Within MACE-MPA-0 (machine-learned potential), Cs2LiCrH6 (P-3m1, #164) is found to have a B0 of 17 GPa.

ZrNbMn2 (I4_1/amd, #141) (treated as non-magnetic) was studied in r2SCAN meta-GGA, where its mean density of states in a window of roughly ±0.4 eV centred on EF equals 0.815 states/eV per atom.

Cu4Al3 (C2/m, #12) was studied in HSE06 hybrid DFT, where its calculated band gap equals 0.0 eV. Experiment gives Cu4Al3 (monoclinic) a band gap of 0 eV (metallic, no gap).

AgGaTe2 (P-4m2, #115) was studied in r²SCAN0, where its average volume per atom equals 30 Å³/atom. In the lab, AgGaTe2 (I-42d) shows a volume of 29.51 Å³/atom (diffraction).